RaAc2S4 [I-42d] by DFT-r2SCAN => ΔHf -2.47 eV atom⁻¹
CdClF [P4/nmm] by PBE0 => volume per atom 18.4 A^3/atom
LiCaSiB7 [Pmc21] by DFT-r2SCAN => net spin moment 0.00 μB per atom
hcp TcH by DFT-r2SCAN => density 10.31 g/cc, atomisation energy per atom 4.37 eV atom⁻¹, N(EF) 0.33 per eV per atom
Tl2Pb3Se4 [P-3m1] by DFT-r2SCAN => net spin moment 0.00 μB per atom
TiCl3 [P-1] by r2SCAN+U => ΔHf -1.75 eV atom⁻¹ [expt.: TiCl3 (phase not stated): formation enthalpy = -172.3 kcal/mol (298 K, reduction equilibria)]
(Se4S4)(Cl2)4 [I4] by r2SCAN+D4 => calculated energy band gap 2.28 eV
LiVN2F4 [I-4] by DFT-r2SCAN => volume per atom 13.1 A^3/atom
K4BaAs2 [Pnma] by r2SCAN+rVV10 => density 2.87 g/cc, atomisation energy per atom 2.41 eV atom⁻¹
Ta3Ni3Si2B [P-62m] by DFT-r2SCAN => density 11.52 g/cc, atomisation energy per atom 6.44 eV atom⁻¹, N(EF) 0.80 per eV per atom
TeBr [C2/m] by optB86b-vdW => ΔHf -0.22 eV atom⁻¹
LiCaSb [P4/nmm] by DFT-PBE => volume per atom 25.2 A^3/atom
BaGd2PdO5 [P4/mbm] by DFT-PBE => ΔHf -2.63 eV atom⁻¹
Cr3ReO8 [Cmmm], double counting: following, kelvin: 600 by PBEsol+DMFT at 600 K, paramagnetic => band gap of the paramagnetic state from DMFT 0.4 eV, largest long-lived local moment along one axis in paramagnetic DMFT 2.9 μB, largest single-axis instantaneous local moment from dynamical mean-field theory 3.04 μB
UPS [P4/nmm] by DFT-PBE => net spin moment 0.72 μB per atom [expt.: saturation moment per atom = 0.3433 μB (single crystal, 20 K, vibrating-sample magnetometry)]
Li2Y2Co15 [R-3m] by DFT-r2SCAN => site magnetic moment (max.) 1.90 μB, net magnetization 1.18 T, magnitude of the spin polarization at the Fermi level 58 %, lowest energy among non-FM spin configurations, referenced to FM 161 meV per magnetic atom